Computed values

When L12 TaRh3 (Pm-3m) (-3.6% uniaxial strain along [110], other dimensions held) is calculated with HSE06 (remark: without LO-TO splitting), the ω_max(Γ) is 288 cm⁻¹.
We ran r2SCAN+D3(BJ) on Hf3S2Se3Te (P3m1) (-2.4% biaxial strain in the (0001) plane) (remark: without LO-TO splitting) and found that its ω_max(Γ) is 320 cm⁻¹.
When Ba2Cu2ZnO2Se2 (#139) is calculated with PET-OMat-S (machine-learned potential) (remark: without LO-TO splitting), the ω_max(Γ) is 398 cm⁻¹.
When In2Ga5N4As3 (#8) is calculated with PBEsol (remark: without LO-TO splitting), the ω_max(Γ) is 601 cm⁻¹.
We ran SevenNet-0+D3(BJ) (machine-learned potential) on Ag2SnBr6 (#148) (at a pressure of 4 GPa) (remark: without LO-TO splitting) and found that its ω_max(Γ) is 212 cm⁻¹.
When NbCoSi (#216) is calculated with PBEsol (remark: without LO-TO splitting), the ω_max(Γ) is 339 cm⁻¹.
We ran HSE06 on KLi2VO4 (#121) (remark: without LO-TO splitting) and found that its ω_max(Γ) is 862 cm⁻¹.
Measurements on unstrained MgSiN2 (wurtzite-derived orthorhombic, Pna21) find a highest zone-centre phonon of 1026 cm⁻¹ (powder, Raman). We ran PBEsol on orthorhombic MgSiN2 (Pna21) (+2.25% biaxial strain in the (100) plane, other dimensions held) (remark: without LO-TO splitting) and found that its ω_max(Γ) is 902 cm⁻¹.
We ran r2SCAN on InSnSb (#156) (remark: without LO-TO splitting) and found that its ω_max(Γ) is 125 cm⁻¹.
When Nb2CrMn (#225) (+2% uniaxial strain parallel to [001]) is calculated with r2SCAN (remark: without LO-TO splitting), the ω_max(Γ) is 266 cm⁻¹.
We ran PET-OMat-S (machine-learned potential) on Mo4N3 (#139) (remark: without LO-TO splitting) and found that its ω_max(Γ) is 575 cm⁻¹.
When PbCdSn2Se4 (#12) (+3% (010) biaxial strain) is calculated with r2SCAN (remark: without LO-TO splitting), the ω_max(Γ) is 152 cm⁻¹.